First-principles data

Crystal	Symmetry	Functional	Cell volume per atom [Å3/atom]	observed
NbWHfTiO₈	No. 6	LDA	11.2	-
Ta₂PbSiGe₄	No. 111	PET-OMat-S (machine-learned potential)	26.7	-
wolframite-type ScTaO₄	-	SevenNet-l3i5+D3(BJ) (machine-learned potential)	11.8	-
Na4H3F	P4/mmm	PET-OMat-S (machine-learned potential)	13.7	-
Sn₃CGe₂	No. 22	PBEsol	23.8	-
ScTiN₂	No. 123	SevenNet-0 (machine-learned potential)	10.5	-
rock-salt MgS	Fm-3m	SCAN	17.4	volume 17.61 Å³/atom (diffraction)
RbSrCl3	P4/mbm	r2SCAN	34.0	-
CsRbGa2S4	C2	PBE+D3	30.8	-
Sn3GeI8	R-3m	rVV10	40.5	-
Na₅LiC₆	No. 44	PET-OMat-S (machine-learned potential)	17.2	-
HfZrN2	P-6m2	PBEsol	11.6	-
K₂Se₃	No. 36	PBEsol	29.2	volume 30.89 Å³/atom (diffraction)
HfN	No. 71	PBEsol	11.3	HfN (Fm-3m): volume 11.53 Å³/atom (diffraction)
BaGeO3	P63/mmc	PBEsol	14.0	-
Sc₆AlInN₈	No. 8	PET-MAD-S 1.6 (machine-learned potential)	11.1	-